Computed values

Calculations on orthorhombic V3Zn intermetallic [Pmm2] with SevenNet-l3i5 (machine-learned potential) (remark: doubtful: it relaxed to a cell whose proportions differ from the given one's by over 8%) yield a formation energy of 0.1 eV per atom.
Calculations on rhombohedral yttrium scandium antimonide YSc3Sb4 [R-3m] with GGA-PBEsol yield a formation energy of -1.0 eV per atom.
Calculations on trigonal In2PBi [P3m1] with MACE-MPA-0 (machine-learned potential) yield a formation energy of 0.0 eV per atom.
Calculations on trigonal CdB2I8 [P-3m1] with SevenNet-l3i5+D3(BJ) (machine-learned potential) (remark: doubtful: it relaxed to a cell whose proportions differ from the given one's by over 8%) yield a formation energy of -0.3 eV per atom.
With MACE-MPA-0 (machine-learned potential), we obtain for hexagonal lead zinc telluride PbZnTe2 [P-6m2] (remark: doubtful: it includes the strain energy of another functional's geometry) a formation energy of -0.3 eV per atom.
Calculations on cubic OsCo intermetallic [Pm-3m] with GGA-PBEsol yield a formation energy of 0.4 eV per atom.
With r²SCAN, we obtain for AgAl3 [C2/m] (started as P-1) (remark: doubtful: it includes the strain energy of another functional's geometry) a formation energy of 0.0 eV per atom.
Calculations on tetragonal ruthenium cobalt platinum silicide RuCoPtSi6 [I4mm] with GGA-PBEsol yield a formation energy of -0.5 eV per atom.
Calculations on TlPbBr3 [Pm-3m] with GGA-PBEsol yield a formation energy of -0.9 eV per atom.
Calculations on orthorhombic FePt2Ni intermetallic [Pmmm] with SevenNet-l3i5 (machine-learned potential) yield a formation energy of -0.2 eV per atom.
With GGA-PBEsol, we obtain for a sheet of ScTaSe2Te2 (remark: doubtful: it includes the strain energy of another functional's geometry) a formation energy of -0.8 eV per atom.
Calculations on Y2ScBiO6 [R3] with GGA-PBEsol yield a formation energy of -3.0 eV per atom.
With GGA-PBEsol, we obtain for cubic tin zirconium oxide SnZrO3 [Pm-3m] a formation energy of -2.4 eV per atom.
Calculations on cubic YCu4In intermetallic [F-43m] with LDA yield a formation energy of -0.3 eV per atom.
With rev-vdW-DF2, we obtain for trigonal Mo3Se4Te2 [P-3m1] a formation energy of -0.3 eV per atom.
With r²SCAN, we obtain for a 2D form of TiSSe a formation energy of -1.4 eV per atom.
Calculations on orthorhombic TiPt3Al8 intermetallic [C222] with MACE-MPA-0 (machine-learned potential) yield a formation energy of -0.5 eV per atom.
With r²SCAN+SOC, we obtain for hexagonal hafnium aluminum carbide Hf2Al3C4 [P63/mmc] (remark: doubtful: it includes the strain energy of another functional's geometry) a formation energy of -0.7 eV per atom.
With rev-vdW-DF2, we obtain for monoclinic hafnium platinum sulfide HfPtS4 [P2/m] a formation energy of -1.1 eV per atom.
With SevenNet-l3i5 (machine-learned potential), we obtain for monoclinic lanthanum yttrium titanium oxide LaYTi2O6 [Pm] (remark: doubtful: it relaxed to a cell whose proportions differ from the given one's by over 8%) a formation energy of -3.0 eV per atom.
Calculations on RhFe [Cmmm] with PET-OMat-S (machine-learned potential) yield a formation energy of 0.1 eV per atom.
With PBE+U, we obtain for orthorhombic europium manganese cobalt silicide Eu2Mn2CoSi5 [Ibam] a formation energy of -0.4 eV per atom.
Calculations on PtSi [P213] with GGA-PBEsol yield a formation energy of -0.5 eV per atom. Experiment gives PtSi (Pnma) a formation enthalpy of -120 kJ/mol (298.15 K).
Calculations on cubic manganese ferrite [Fd-3m] with GGA-PBE (remark: doubtful: it includes the strain energy of another functional's geometry) yield a formation energy of -1.3 eV per atom. Measurements on it find a formation enthalpy of -1226.3 kJ/mol (298 K).